Computed values

When hcp cobalt is calculated with PBEsol, the net magnetization is 1.6 μB/atom. In experiments on Co (P63/mmc), the saturation moment per atom is 1.72 μB (from saturation magnetisation).
When Ag₂InN₂I in I4̄m2 is calculated with PET-OMAD-S (machine-learned potential), the E_f is 0.5 eV/atom.
When a freestanding sheet of ZrSSe in P6₃mc (4-layer stack) is calculated with PBE+D3(BJ), the cleaving energy is 0.4 J/m2.
When PbMg₅Te₂Se₄ in Cm is calculated with PET-OMat-S+D3(BJ) (machine-learned potential), the E_f is -0.9 eV/atom.
We ran rev-vdW-DF2 on aluminum substituting for germanium in GeS₂ (germanium disulfide) in C2/m (1 in every 12 substituted) (remark: doubtful: the moment doesn't fit the electron count, so bands are partly filled on this k-mesh) and found that its theoretical largest energy gap near the Fermi level is 1.780 eV and its theoretical energy gap between occupied and unoccupied states is 0.000 eV. In the lab, undoped GeS2 (amorphous, glass) shows an optical gap of 3.2 eV (approximate).
When the (11-20) surface of Cs2O in R-3m (6.4 Å film) is calculated with HSE06, the CBM depth below vacuum is 1.4 eV. As measured, Cs2O (R-3m) has an electron affinity of 0.6 eV (approximate).
When the (100) facet of ordered Hf₀.₅Ti₀.₅O₂ in C2/m (film thickness 5.1 Å) is calculated with r²SCAN+rVV10, the CBM depth below vacuum is 3.0 eV.
We ran r2SCAN on fcc nickel hydride and found that its E_f is 0.0 eV/atom. In the lab, NiH (Fm-3m) shows a formation enthalpy of -4.4 kJ/mol.
When Cd₃Hg₃Se₂STe₃ in Cm is calculated with PBE, the energy of mixing ΔE_mix (reference states: CdHgSeTe and CdHgSTe, both in space group R3m) is -0.560 meV per atom.
When LaRu3Si2 in P6/mmm is calculated with PBEsol, the a-axis lattice constant is 5.625 Å, the cell length c is 3.575 Å, the volumetric mass density is 8.446 g/cm3, the mean nearest-neighbour distance is 2.554 Å and the mean La–neighbor distance (20 nearest neighbors) is 3.331 Å. As measured, LaRu3Si2 (P6/mmm) has a = 5.676, c = 3.558 Å (powder XRD at room temperature).
When a freestanding sheet of ordered In₀.₅Al₀.₅S is calculated with PBE+D3 (remark: doubtful), the ionization potential is 6.7 eV.
We ran LAK on a film with its surfaces parallel to the (112̄0) planes of MgTe (magnesium telluride) (ca. 9 Å thick, outermost tellurium exchanged for selenium) and found that its CBM depth below vacuum is 2.9 eV.
We ran LDA (VWN) on the (100) surface of GaAl in Aem2 (4.6 Å film) and found that its mean density of states in a window of roughly ±0.2 eV centred on E_F is 0.494 states/eV per atom.
When MgHfAs2 in I-42d is calculated with PBEsol, the C33 is 64.31 GPa, the C44 is 13.23 GPa, the ω_max(Γ) of the simulation cell is 246.9 1/cm, the Poisson's ratio ν_H in the Hill approximation is 0.412, the longitudinal wave velocity of the polycrystalline aggregate is 3.620 km s⁻¹ and the v_t (polycrystal) is 1.401 km s⁻¹.
We ran PBEsol+SOC on the (0001) facet of trigonal tellurium (film thickness 4.0 Å) (remark: doubtful: it includes the strain energy of another functional's geometry) and found that its specific surface energy is 0.5 J/m2.
When the (010) facet of HfZrTiN₃ in Imm2 (film thickness 4.5 Å) is calculated with PBE, the mean nearest-neighbour distance is 2.160 Å, the vertical distance between the film's topmost and bottommost nuclei is 2.475 Å and the shortest nearest-neighbor distance is 2.135 Å.